Calculated properties

When trigonal Cs2TcF6 (P-3m1, trigonal) is calculated with DFT-r2SCAN, the largest spin moment within a sphere is 1.73 μB.

We ran DFT-r2SCAN on monoclinic Ca4CrCo2C5 (C2/m, monoclinic) and found that its largest spin moment within a sphere is 2.53 μB.

When monoclinic Li2AgP2O7 (C2/c, monoclinic) is calculated with DFT-r2SCAN, the largest spin moment within a sphere is 0.49 μB, the mean spin splitting in the top 1 eV of filled states is 0.013 eV, the mean spin splitting in the bottom 1 eV of empty states is 0.012 eV and the best other order less best altermagnet is -0.2 meV per magnetic atom.

When cubic V6FeSn (Pm-3, cubic) is calculated with DFT-r2SCAN, the largest spin moment within a sphere is 2.28 μB.

We ran DFT-r2SCAN on tetragonal LaFeGe (P4/nmm, tetragonal) and found that its largest spin moment within a sphere is 2.72 μB.

We ran DFT-r2SCAN on SnTcF6 (R-3) and found that its largest spin moment within a sphere is 1.74 μB.

We ran DFT-r2SCAN on tetragonal Ce2MgCu2 (P4/mbm, tetragonal) and found that its largest spin moment within a sphere is 0.97 μB and its best other order less best altermagnet is -5.2 meV per magnetic atom.

When PuTcB2 (Pnma) is calculated with DFT-r2SCAN, the largest spin moment within a sphere is 4.22 μB and the best other order less best altermagnet is -86 meV per magnetic atom.

When monoclinic Y2Fe2C3 (C2/m, monoclinic) is calculated with DFT-r2SCAN, the largest spin moment within a sphere is 0.96 μB.

We ran DFT-r2SCAN on rhombohedral Y3MnAu5 (R-3, rhombohedral) and found that its largest spin moment within a sphere is 4.21 μB.

When monoclinic Li3MnU2Se6 (C2/m, monoclinic) is calculated with DFT-r2SCAN, the largest spin moment within a sphere is 4.47 μB.

We ran r²SCAN+rVV10 on V2PTe2 (R-3m) and found that its largest spin moment within a sphere is 1.34 μB.

When tetragonal RbMnSb (P4/nmm, tetragonal) is calculated with r²SCAN+rVV10, the largest spin moment within a sphere is 4.28 μB. When it is measured, the ordered moment is 4.22 μB (for Mn, at 9.9 K, by neutron diffraction).

When MnZrF6·5H2O (C2) is calculated with r²SCAN+U+rVV10, the largest spin moment within a sphere is 4.25 μB, the mean spin splitting in the top 1 eV of filled states is 0.001 eV and the mean spin splitting in the bottom 1 eV of empty states is 0.001 eV.

When rhombohedral CuVS2 (R3m, rhombohedral) is calculated with DFT-r2SCAN, the largest spin moment within a sphere is 1.18 μB.

We ran r²SCAN+U on K3CdNi2F9 (P-3m1) and found that its largest spin moment within a sphere is 1.74 μB.